DFT results

Task: estimate the PBEsol result for In3AuPt2La3 in P-62m.
Answer: min. optical phonon freq. at Γ (imag. as negative) 63.53 cm-1

Q: What does HSE06+D3 give for COTe in R3m (at a pressure of 1 GPa)?
A: The min. optical phonon freq. at Γ (imag. as negative) is 88.45 cm-1.

Task: estimate the PBEsol result for Ba2CrNbO6 in Fm-3m (remark: not the ground state).
Answer: min. optical phonon freq. at Γ (imag. as negative) 127.8 cm-1

Task: estimate the MACE-MPA-0 (machine-learned potential) result for InAg6Ni2 in Immm.
Answer: min. optical phonon freq. at Γ (imag. as negative) 69.23 cm-1

Q: What does HSE06 give for EuNi2Ga in P63/mmc?
A: The min. optical phonon freq. at Γ (imag. as negative) is 37.92 cm-1.

Task: estimate the PET-OMat-S (machine-learned potential) result for Ir3V3Ge2Si in P-62m.
Answer: min. optical phonon freq. at Γ (imag. as negative) 61.34 cm-1

Q: What does HSE12s give for InPd2Ta in P4/mmm?
A: The min. optical phonon freq. at Γ (imag. as negative) is 67.80 cm-1.

Q: What does r²SCAN+D3(BJ) give for C8H6BrN3O2 in P-1 (at a pressure of 4 GPa)?
A: The min. optical phonon freq. at Γ (imag. as negative) is 57.97 cm-1.

Q: What does PBEsol give for perovskite KZnF3 in Pm-3m (+1.2% biaxial strain in the (110) plane)?
A: The min. optical phonon freq. at Γ (imag. as negative) is 108.2 cm-1, the average ε∞ is 2.401 and the zero-frequency electronic refractive index (directional average) is 1.549.
When unstrained KZnF3 (Pm-3m) is measured, the refractive index is 1.53 (at 589 nm). When unstrained KZnF3 (cubic perovskite, Pm-3m) is measured, the electronic permittivity is 2.34.

Task: estimate the EAM (force field) result for Ti5Pt4Au in P4/mmm.
Answer: min. optical phonon freq. at Γ (imag. as negative) 31.14 cm-1

Task: estimate the PBEsol result for ordered Ta0.5Nb0.5As in Imm2 (+2.4% (001) biaxial strain, out-of-plane dimension fixed).
Answer: min. optical phonon freq. at Γ (imag. as negative) 126.2 cm-1

Q: What does PBEsol give for ordered Hf0.5Zr0.5Co2 in P-3m1?
A: The min. optical phonon freq. at Γ (imag. as negative) is 77.81 cm-1.

Q: What does MACE-MPA-0 (machine-learned potential) give for Zr6RuS in P-1?
A: The min. optical phonon freq. at Γ (imag. as negative) is 49.19 cm-1.

Q: What does PET-MAD-S 1.6 (machine-learned potential) give for AlGa2B2Sb5 in R3m?
A: The min. optical phonon freq. at Γ (imag. as negative) is 22.12 cm-1.

Task: estimate the PBEsol result for ordered CaSrSi0.5Ge0.5 in P-4m2.
Answer: min. optical phonon freq. at Γ (imag. as negative) 52.66 cm-1

Task: estimate the HSE06 result for AlBa2O4 in I4/mmm.
Answer: min. optical phonon freq. at Γ (imag. as negative) 97.15 cm-1

Q: What does MACE-MPA-0 (machine-learned potential) give for GaCr6Ge in Pm-3?
A: The min. optical phonon freq. at Γ (imag. as negative) is 152.8 cm-1.

Q: What does MACE-MPA-0 (machine-learned potential) give for Sc4PtPd2Zn in R-3m?
A: The min. optical phonon freq. at Γ (imag. as negative) is 53.52 cm-1.

Q: What does PBEsol give for lithium tetraselenophosphate (Li3PSe4) in Pmn21?
A: The min. optical phonon freq. at Γ (imag. as negative) is 34.86 cm-1, the average ε∞ is 5.221 and the zero-frequency electronic refractive index (directional average) is 2.285.

Task: estimate the PBEsol result for MgBeZn2Te4 in P3m1.
Answer: min. optical phonon freq. at Γ (imag. as negative) 32.13 cm-1, average ε∞ 7.618 and zero-frequency electronic refractive index (directional average) 2.760

Q: What does MACE-MPA-0 (machine-learned potential) give for Ag2Co4NbTi in P-4m2?
A: The min. optical phonon freq. at Γ (imag. as negative) is 85.76 cm-1.

Q: What does HSE06+D3(BJ) give for C10H6N4O4 in Fmmm (at 1.5 GPa)?
A: The min. optical phonon freq. at Γ (imag. as negative) is 91.00 cm-1.

Q: What does PET-OMAD-S (machine-learned potential) give for Ag7Al in Fm-3m?
A: The min. optical phonon freq. at Γ (imag. as negative) is 46.99 cm-1.

Q: What does PBEsol give for Cr8TiTaHf2 in P-4m2?
A: The min. optical phonon freq. at Γ (imag. as negative) is 120.4 cm-1.

Q: What does PBEsol give for silver indium ditelluride (AgInTe2) in P3m1?
A: The min. optical phonon freq. at Γ (imag. as negative) is 22.24 cm-1.

Task: estimate the MACE-MPA-0 (machine-learned potential) result for AuRhCo in P4/nmm.
Answer: min. optical phonon freq. at Γ (imag. as negative) 48.52 cm-1

Task: estimate the PBEsol result for AlNaSi in P4/nmm.
Answer: min. optical phonon freq. at Γ (imag. as negative) 107.8 cm-1

Q: What does SevenNet-0 (machine-learned potential) give for AgCo4Rh3 in Pmm2?
A: The min. optical phonon freq. at Γ (imag. as negative) is 34.88 cm-1.

Task: estimate the PBEsol result for ordered TiGa0.5Al1.5 in R-3m.
Answer: min. optical phonon freq. at Γ (imag. as negative) 74.01 cm-1

Q: What does PBEsol give for α-cristobalite germanium(IV) oxide in P41212?
A: The min. optical phonon freq. at Γ (imag. as negative) is 71.44 cm-1, the average ε∞ is 2.959, the zero-frequency electronic refractive index (directional average) is 1.720 and the birefringence (ne − no) is -0.008.
In the lab, GeO2 (P42/mnm) shows an electronic permittivity of 4.1 (in the basal plane). In the lab, GeO2 (hexagonal, P3121) shows a size of the birefringence of 0.04. In the lab, GeO2 (quartz, P3121) shows a refractive index of 1.735.

Q: What does rVV10 give for carbon dioxide (CO2) in P42/mnm?
A: The min. optical phonon freq. at Γ (imag. as negative) is 98.35 cm-1.

Q: What does PET-OMat-S (machine-learned potential) give for Ni4Ru3Hf2 in C2/m?
A: The min. optical phonon freq. at Γ (imag. as negative) is 76.81 cm-1.